Q: What does DFT (LDA) give for Pt2Si [I4/mmm]?
A: The lowest optical-branch frequency at the BZ center (negative for an imaginary mode) is 44.61 cm-1.

Q: What does DFT-PBEsol give for Ti2NbAl9 [Fmmm] (remark: without LO-TO splitting)?
A: The maximum zone-center phonon frequency (no LO-TO splitting) is 378 cm-1.

Task: estimate the DFT-r2SCAN result for BiSbGeO5 [Cm] (+0.8% uniaxial strain along [001]).
Answer: a-axis length 5.396 Å, unit-cell edge length b 15.87 Å, c 5.472 Å, calculated density 6.854 g/cm³, mean nearest-neighbor separation 1.903 Å and shortest Ge–neighbor distance in the first coordination shell 1.731 Å

Task: estimate the BEEF-vdW result for AuInSTe [Cc].
Answer: theoretical energy band gap 1.72 eV

Task: estimate the DFT-r2SCAN result for LiO [C2/m] (pressure: 1.5 GPa).
Answer: volume per atom 8.6 Å^3/atom
Measurements on LiO (P63/mmc) at ambient pressure find a volume of 8.47 Å³/atom (diffraction).

Q: What does DFT-r2SCAN give for SrMg2Rh [R3m]?
A: The volume per atom is 26.0 Å^3/atom.

Task: estimate the PBEsol0 result for Pb₃Hg₂SeTe₄ [R3̄m].
Answer: volume per atom 29.7 Å^3/atom

Q: What does DFT-PBEsol give for MgZnTe₂ [I4̄2d] (ε_biax = +1% in the (110) plane, all other strains zero) (remark: without LO-TO splitting)?
A: The maximum zone-center phonon frequency (no LO-TO splitting) is 249 cm-1.

Task: estimate the HSEsol result for MgCdZnO₃ [R3m] (remark: without LO-TO splitting).
Answer: maximum zone-center phonon frequency (no LO-TO splitting) 602 cm-1

Q: What does DFT-r2SCAN give for RbLiZrF₆ [P312]?
A: The a-axis length is 5.412 Å, the c is 6.092 Å, the calculated density is 3.198 g/cm³ and the mean nearest-neighbor separation is 2.109 Å.

Q: What does DFT-r2SCAN give for Ba2CaSeO6 [Fm-3m]?
A: The enthalpy of formation is -2.38 eV atom⁻¹.

Task: estimate the DFT-HSE06 result for V₄TiC₄ [I4/m].
Answer: theoretical energy band gap 0.00 eV

Task: estimate the Stillinger-Weber (force field) result for CdHg₃Te₄ [R3m] (pressure: 1 GPa) (remark: without LO-TO splitting).
Answer: maximum zone-center phonon frequency (no LO-TO splitting) 202 cm-1

Task: estimate the PET-MAD-S 1.6 (machine-learned potential) result for NaHSe [Ama2].
Answer: G_Hill 3.19 GPa, isotropic Young's modulus in the Voigt–Reuss–Hill (VRH) scheme 8.86 GPa, Hill-averaged Poisson ratio 0.390, longitudinal sound speed in the polycrystalline material 2.773 km/s, transverse elastic wave velocity in the polycrystal 1.179 km/s and θD^el 136.0 K

Task: estimate the DFT-PBEsol result for CaZrO₃ [R3c].
Answer: static dielectric constant ε0 22.9
As measured, CaZrO3 (Pnma) has a static permittivity of 27 (ceramic, at microwave frequency).

Task: estimate the PET-MAD-S 1.6 (machine-learned potential) result for Li₂CaSiS₄ [I4̄2m].
Answer: K0 47 GPa

Q: What does DFT-HSE06 give for Li₂CdSnTe₃Se [Cm]?
A: The volume per atom is 31.0 Å^3/atom.

Task: estimate the DFT-r2SCAN result for RbScC₂S₄O₂ [P1̄] (remark: doubtful).
Answer: harmonic mean of the directional hole effective masses 1.111 m0

Task: estimate the DFT-PBEsol result for YGaN₂ [P4̄m2].
Answer: single-crystal elastic constant C13 120.1 GPa, single-crystal elastic constant C33 171.8 GPa, single-crystal elastic constant C44 26.48 GPa, Hill-averaged Poisson ratio 0.391, longitudinal sound speed in the polycrystalline material 5.816 km/s and transverse elastic wave velocity in the polycrystal 2.464 km/s

Q: What does DFT-HSE06 give for Cr₂Ni [Fmmm]?
A: The lowest optical-branch frequency at the BZ center (negative for an imaginary mode) is 70.82 cm-1.

Task: estimate the GFN1-xTB (tight binding) result for InGa2AlP4 [R3m].
Answer: volume per atom 22.9 Å^3/atom

Task: estimate the DFT-PBEsol result for Ti₆Al₃CN₂ [C2/m].
Answer: volume per atom 13.2 Å^3/atom

Task: estimate the MACE-MPA-0 (machine-learned potential) result for Ag₂Cu₂Sn [I4mm] (remark: without LO-TO splitting).
Answer: maximum zone-center phonon frequency (no LO-TO splitting) 161 cm-1

Q: What does DFT-r2SCAN give for GeSi₂ [I4̄m2] ((001)-plane biaxial strain: -1%)?
A: The E_strain is 2.363 meV per atom and the mean in-plane normal stress in the tension-positive convention is -1.768 GPa.